DFT results

DFT-HSE06 gives rhombohedral Ca3Sn2As2Se2 (space group R-3m) a theoretical least direct gap of 0.89 eV. DFT-HSE06 predicts that monoclinic Na2MoTe4O12 (space group C2/c) has a theoretical least direct gap of 3.73 eV and a theoretical band gap with spin-orbit coupling of 3.67 eV. DFT-HSE06 predicts that orthorhombic PdS2 (space group Pbca) has a theoretical least direct gap of 1.74 eV. DFT-HSE06 gives rhombohedral CsInO2 (space group R-3m) a theoretical least direct gap of 3.60 eV and a theoretical band gap with spin-orbit coupling of 3.59 eV. DFT-HSE06 gives orthorhombic BaCdSiSe4 (space group Fdd2) a theoretical least direct gap of 3.53 eV and a theoretical band gap with spin-orbit coupling of 3.40 eV. HSE06+D3 predicts that rhombohedral Cd2Sn3S8 (space group R-3m) has a theoretical least direct gap of 1.66 eV, a theoretical band gap with spin-orbit coupling of 1.66 eV, a density of 4.79 g/cm³ and an energy above competing phases of 74 meV/atom. Experiment gives GaSe (P63/mmc) a smallest direct gap of 1.97 eV (powder, diffuse reflectance). DFT-HSE06 gives beta-GaSe a theoretical least direct gap of 1.88 eV. DFT-HSE06 gives rhombohedral Al3VO6 (space group R-3) a theoretical least direct gap of 2.43 eV. DFT-HSE06 predicts that cubic perovskite AgMgF3 (space group Pm-3m) has a theoretical least direct gap of 4.95 eV and a theoretical band gap with spin-orbit coupling of 4.07 eV. DFT-HSE06 gives LiHgZn2AlS5 (space group P1) a theoretical least direct gap of 3.21 eV. Experiment gives ScVO4 (I41/amd) an optical gap of 3.49 eV (77 K, lowest band of the luminescence excitation spectrum). DFT-HSE06 gives orthorhombic ScVO4 (space group Cmcm) a theoretical least direct gap of 4.65 eV. In the lab, NiPS3 (C2/m) shows a band gap of 1.6 eV. DFT-HSE06 gives monoclinic NiPS3 (space group C2/m) a theoretical least direct gap of 3.01 eV. As measured, PbS (rocksalt, Fm-3m) has a smallest direct gap of 0.41 eV (300 K, direct). DFT-HSE06 predicts that hexagonal PbS (space group P-6m2) has a theoretical least direct gap of 1.00 eV. DFT-HSE06 gives tetragonal BeB2O4 (space group I-4) a theoretical least direct gap of 9.01 eV and a density of 3.26 g/cm³. DFT-HSE06 gives tetragonal CsSiTe2 (space group I-42m) a theoretical least direct gap of 2.79 eV and a theoretical band gap with spin-orbit coupling of 2.71 eV. DFT-HSE06 gives monoclinic Bi2Cu4O5 (space group C2) a theoretical least direct gap of 1.67 eV. DFT-HSE06 predicts that orthorhombic ThTe2 (space group Pnma) has a theoretical least direct gap of 0.50 eV. DFT-HSE06 predicts that hexagonal Ba3HfSnSe4S3 (space group P6_3) has a theoretical least direct gap of 0.76 eV. DFT-HSE06 gives rhombohedral Ge31As12 (space group R32) a theoretical least direct gap of 1.57 eV and a theoretical band gap with spin-orbit coupling of 1.57 eV. DFT-HSE06 gives monoclinic NaLi3CdGe2TeSe6 (space group Cc) a theoretical least direct gap of 2.72 eV and a theoretical band gap with spin-orbit coupling of 2.58 eV. DFT-HSE06 gives rhombohedral Cs8LaIr7O24 (space group R-3m) a theoretical least direct gap of 1.17 eV. In experiments on CaO (Fm-3m), the smallest direct gap is 7.08 eV (assigned to Γ though others put the least direct gap at X, at an unstated temperature) and the density is 3.32 g/cm³ (293 K, approximate). DFT-HSE06 predicts that CaO has a theoretical least direct gap of 5.73 eV, a density of 3.37 g/cm³ and an energy above competing phases of -919 meV/atom. DFT-HSE06 predicts that triclinic MoSeCl (space group P-1) has a theoretical least direct gap of 1.44 eV and a theoretical band gap with spin-orbit coupling of 1.38 eV. DFT-HSE06 predicts that LaBi4CrV5W3O32 (space group P1) has a theoretical least direct gap of 2.61 eV and a theoretical band gap with spin-orbit coupling of 2.63 eV. DFT-HSE06 predicts that cubic Cu3TaTe4 (space group P-43m) has a theoretical least direct gap of 2.28 eV and a theoretical band gap with spin-orbit coupling of 1.67 eV. DFT-HSE06 gives rhombohedral CoAlSi2Te6 (space group R3) a theoretical least direct gap of 1.74 eV. DFT-HSE06 predicts that orthorhombic RbMgAlS3 (space group C222_1) has a theoretical least direct gap of 4.44 eV. DFT-HSE06 predicts that orthorhombic Li8Mg3Zn3S10 (space group Pmm2) has a theoretical least direct gap of 3.96 eV. DFT-HSE06 gives orthorhombic AgBe2AlTe4 (space group Pmn2_1) a theoretical least direct gap of 2.67 eV. DFT-HSE06 predicts that orthorhombic Sr3GeO4(O2) (space group Cmc2_1) has a theoretical least direct gap of 4.58 eV and a theoretical band gap with spin-orbit coupling of 4.58 eV. DFT-HSE06 gives triclinic NaHg11Zn5RuO18 (space group P1) a theoretical least direct gap of 1.87 eV. B3LYP predicts that tetragonal Li7Ge2B3O12 (space group P-4) has a theoretical least direct gap of 6.70 eV, a theoretical band gap with spin-orbit coupling of 6.42 eV and a density of 3.28 g/cm³.